Calculated properties

TlAuTe2 (P4/mbm) was studied in r²SCAN+rVV10, where its calculated band gap equals 0.00 eV. Within GW (G₀W₀@r²SCAN), Ge1 Mg2 O4 (Fd-3m, No. 227) (start: r²SCAN) is found to have a calculated band gap of 6.58 eV. When Ge1 Mg2 O4 (spinel, Fd-3m) is measured, the optical gap is 5.1 eV (film, spectroscopic ellipsometry). BeCO3 (P3121) was studied in HSE06, where its calculated band gap equals 8.11 eV. the lithium aluminum telluride LiAlTe2 (P3m1, No. 156) was studied in r2SCAN, where its calculated band gap equals 0.95 eV. Within HSE06, verbeekite (PdSe2) is found to have a calculated band gap of 0.00 eV. Experiment gives PdSe2 (Pbca) a band gap of 0.4 eV (thermal gap). Within HSE06, Au1 O4 P1 (C2/c, No. 15) is found to have a calculated band gap of 3.56 eV. the cesium thallium hafnium oxide CsTlHfO3 (P4/nmm, No. 129) was studied in HSE06, where its calculated band gap equals 3.55 eV. Li2ZnO2 (C2) was studied in HSE06, where its calculated band gap equals 4.28 eV. O3 Sb1 Y1 (Pnma, No. 62) was studied in HSE06, where its calculated band gap equals 3.46 eV. the potassium manganese oxide K2Mn5O10 (C2/m, No. 12) was studied in r²SCAN+U, where its calculated band gap equals 0.82 eV. Within HSE06, Y2Cu2TeSe3 (Cm) is found to have a calculated band gap of 1.73 eV. Within r2SCAN, the calcium arsenide Ca3As2 (P-3m1, No. 164) is found to have a calculated band gap of 1.60 eV. Ca2Ge (Pnma) was studied in HSE06, where its calculated band gap equals 0.70 eV. Br1 Ca1 Cd1 F3 (R3m, No. 160) was studied in HSE06, where its calculated band gap equals 4.40 eV. Within GW (G₀W₀@r²SCAN), the lithium vanadium nitride LiVN2 (Pna2_1, No. 33) (start: r²SCAN) is found to have a calculated band gap of 2.25 eV. KFeSn3O8 (Cm) was studied in r²SCAN+U, where its calculated band gap equals 2.23 eV. Within HSEsol, the lithium tin chloride LiSnCl3 (R3c, No. 161) is found to have a calculated band gap of 4.53 eV. Mg3N2 (R-3c) was studied in HSE06, where its calculated band gap equals 2.31 eV. When Mg3N2 (Ia-3) is measured, the band gap is 2.8 eV. Within HSE06, KNbCl6 (Cc) is found to have a calculated band gap of 3.31 eV. Rb2MgH4 (Pnma) was studied in DD-RSH-CAM with spin-orbit coupling, where its calculated band gap equals 6.86 eV. Within r2SCAN, Ag3 As1 O4 (P-43n, No. 218) is found to have a calculated band gap of 0.09 eV. Experimentally, Ag3 As1 O4 (P-43n) has a band gap of 1.55 eV (powder, diffuse reflectance). Within PBEsol, Ba1 N2 O3 Sr1 Zr2 (P4/nmm, No. 129) is found to have a calculated band gap of 1.46 eV. the vanadium rhodium germanide VRh3Ge2 (P2_1/m, No. 11) was studied in r2SCAN, where its calculated band gap equals 0.00 eV. Within HSEsol, the rubidium gold iodide RbAuI3 (I4/mmm, No. 139) is found to have a calculated band gap of 0.96 eV. When RbAuI3 (distorted double perovskite, monoclinic, C2/m) is measured, the band gap is 1.11 eV (powder absorption spectroscopy). Within HSE06, the copper cobalt indium telluride CuCo2InTe4 (I-42m, No. 121) is found to have a calculated band gap of 2.00 eV. the rubidium lithium yttrium fluoride RbLi2YF6 (P2_1/m, No. 11) was studied in r2SCAN, where its calculated band gap equals 8.28 eV. the cesium cobalt oxide Cs2CoO3 (Cmce, No. 64) was studied in r²SCAN+U, where its calculated band gap equals 1.79 eV. TbMg9 (R-3m) (no spin) was studied in PBE (remark: 4f levels left out), where its calculated band gap equals 0.00 eV. intermetallic Sr7Ca5Cd4 (P4mm, No. 99) was studied in r2SCAN, where its calculated band gap equals 0.00 eV. Within DD-r²SCANH with spin-orbit coupling, Ba2 La1 O6 Sb1 (Fm-3m, No. 225) is found to have a calculated band gap of 7.01 eV. MgGaSbTe (P3m1) was studied in HSE06, where its calculated band gap equals 0.53 eV. Cd3 O14 Sb5 (R-3m, No. 166) was studied in r2SCAN, where its calculated band gap equals 0.00 eV.